| formula | space group | system | functional | remark | result | experiment |
|---|---|---|---|---|---|---|
| LiPt3B (lithium platinum boride) | P-62m, no. 189 | (11-20) surface | DFT-r2SCAN | - | E_surf 1.4 J/m^2 | - |
| TiN electrode on a bilayer dielectric of 2.61-nm-thick HfO2 and 0.4-nm-thick SiO2 with 2 nitrogen atom(s) in the oxygen plane and 4 iridium atom(s) in the contact plane | - | - | Our DFT code (PBE) | - | threshold voltage 0.418 V; base-10 logarithm of the gate leakage current density -6.48 A/cm²; number of channel carriers per unit area 4.64 10¹²/cm²; EWF 4.62 eV; work of separation W_sep 4.05 J/m^2 | - |
| LaP2 | P21/c | - | r²SCAN+rVV10 | - | mean atomic volume 23 A^3/atom | LaP2 (Cc): volume 22.77 Å³/atom (diffraction) |
| HfGeS4 | P2/m, no. 10 | - | r²SCAN+rVV10 | - | magnetization M 0.0 μB per atom | - |
| ThN2H2 | P21/m, no. 11 | - | DFT-HSE06 | - | calculated direct band gap 4.00 eV | - |
| Si: silicon with 3 O and 1 H added, in charge state +1, structure 772f5d | - | - | Our DFT code (PBEsol) | - | energy relative to the initial configuration -0.33 eV | - |
| NaScO2 (sodium scandium oxide) | Fd-3m, no. 227 | - | DFT-r2SCAN | - | mean atomic volume 11 A^3/atom | NaScO2 (R-3m): volume 11.77 Å³/atom (diffraction) |
| TiOBr2 | C2/m | - | r²SCAN+rVV10 | - | formation energy from the elements -2.1 eV atom⁻¹ | - |
| bismuth trichloride | P-3, no. 147 | (0001) surface | r²SCAN+rVV10 | - | VBM depth below vacuum (semi-local functional) 7.48 eV; CBM depth below vacuum (semi-local functional) 3.47 eV | - |
| BAs with 10^19.6 beryllium dopant atoms per cubic centimetre, synthesized at 900 °C with the anion share set to 0.35 | - | - | VASP (PBEsol with hybrid band edges) | - | decimal logarithm of the hole number density per cubic centimetre 19.60; log10 of the solid solubility limit in atoms/cm³ 19.22; thermodynamic supersaturation 0.182 eV | - |
| Hf5Sn2N4 | P-3m1 | - | DFT-r2SCAN | - | mean atomic volume 15 A^3/atom | - |
| holmium orthoarsenate | I41/amd, no. 141 | - | DFT-r2SCAN | - | crystal density 6.51 g/cm3; energy above the convex hull of competing phases -293 meV per atom | - |
| boron-doped diamond (C) with [B] = 10^19.3 cm⁻³ grown at 1700 °C | - | - | HSE (25% exact exchange, 33% in cubic BN) defect energies in mass action | - | decimal logarithm of the hole number density per cubic centimetre 17.57; thermodynamic supersaturation -0.371 eV | - |
| AuTl intermetallic | P4/nmm, no. 129 | - | DFT-r2SCAN | - | crystal density 13.00 g/cm3; energy above the convex hull of competing phases 64 meV per atom; cohesive energy Ec 2.74 eV atom⁻¹; electronic density of states at the Fermi level N(EF) 0.42 per eV per atom | - |
| aluminum-doped 4H-SiC with a doping concentration of 10^20.1 cm⁻³, grown at 2200 °C and anion share 1 | - | - | VASP (PBEsol with hybrid band edges) | - | decimal logarithm of the hole number density per cubic centimetre 17.72; compensating charge density (log10 of the value in cm⁻³) 17.64; thermodynamic supersaturation -0.206 eV | - |
| lithium-doped Cu2O with a dopant concentration of 10^18 cm⁻³, annealed at 400 °C after growth at 1010 °C, an anion share of 1 and a hydrogen partial pressure of 10^−1 bar | - | - | HSE06 defect energies in mass-action equilibrium | hydrogen from H2 or its compound with the anion, whichever gives it the lower chemical potential | compensating charge density (log10 of the value in cm⁻³) 15.05 | - |
| 375 °C-annealed InP with a GaP content of 15% and magnesium doping of 10^19.2 cm⁻³ (growth conditions: 1000 °C, anion share 0.8, 10^−1.5 bar hydrogen) | - | - | VASP (PBEsol with hybrid band edges) | - | decimal logarithm of the hole number density per cubic centimetre 18.48; log10 of the solid solubility limit in atoms/cm³ 18.54; thermodynamic supersaturation 0.162 eV | - |
| ScNi4Pd intermetallic | F-43m, no. 216 | - | DFT-PBE | - | calculated electronic band gap 0.0 eV | - |
| AlWReO8 (aluminum tungsten rhenium oxide) | P21/m, no. 11 | - | DFT-r2SCAN | - | mean atomic volume 14 A^3/atom | - |
| H\|Si1Ge2Si1\|CH3 at +1.9% strain with 19×10¹² electrons per cm² | - | - | Quantum ESPRESSO (PBE, charged gate) | - | band gap change due to the Stark effect -27 meV; gate voltage 2.41 V; capacitive effective thickness 1.76 nm | - |
| Na2O2 | P63/mmc | - | DFT-r2SCAN | - | mean atomic volume 12 A^3/atom | Na2O2 (P-62m): volume 12.40 Å³/atom (diffraction) |
| orthorhombic BiSbSe3 | Pnma, no. 62 | H interstitial | the study of a defect in HSE06 (on r²SCAN+rVV10's structures) | - | donor ionisation energy EC − ED calculated with HSE06 0.16 eV; EA − E_VBM of the defect (HSE06) 1.19 eV; deepest defect level from the nearest band edge (HSE06) 0.16 eV | - |
| La3O4I | P4/mmm, no. 123 | - | r²SCAN+rVV10 | - | magnetization M 0.0 μB per atom | - |
| BaLaGa intermetallic | Pmmn, no. 59 | - | r²SCAN+rVV10 | - | calculated electronic band gap 0.0 eV | - |
| ZnTi2N MAX phase | - | compare: structure | LDA against the same structure | - | ΔE (LDA) relative to the lower-lying structure reported for this attempt 52 meV per atom | - |
| Mg2La3Sb3O14 | R-3m, no. 166 | - | DFT-r2SCAN | - | magnetization M 0.0 μB per atom | - |
| CsTa2Se4 (cesium tantalum selenide) | P-6m2, no. 187 | - | DFT-PBE | - | formation energy from the elements -1.0 eV atom⁻¹ | - |
| Pd4P (palladium phosphide) | P-421c, no. 114 | (110) surface | DFT-r2SCAN | - | activation barrier Ea for dissociating gaseous CH4 on the surface with the exchange-correlation functional employed 0.70 eV; energy barrier for CH4 dissociation from the molecularly adsorbed state with the chosen functional 0.94 eV; transition state energy ETS of CH4 cleavage (this trial's XC functional) 0.70 eV; ΔE_ads (molecularly adsorbed CH4, this calculation's functional) -0.23 eV; dissociative adsorption energy of CH4 (adjacent fragments) with the functional used in this run 0.45 eV | - |
| MgPdPt intermetallic | Cmmm, no. 65 | - | DFT-r2SCAN | - | mean atomic volume 15 A^3/atom | - |
| lutetium oxyfluoride | R-3m, no. 166 | - | DFT-r2SCAN | - | crystal density 9.31 g/cm3; energy above the convex hull of competing phases 14 meV per atom; cohesive energy Ec 6.77 eV atom⁻¹ | - |
| Y2Ir2Cd | Immm | (101) surface | DFT-r2SCAN | - | E_vac − EF 3.3 eV | - |
| LaAuBi intermetallic | F-43m, no. 216 | (111) surface | DFT-r2SCAN | - | E_surf 0.6 J/m^2 | - |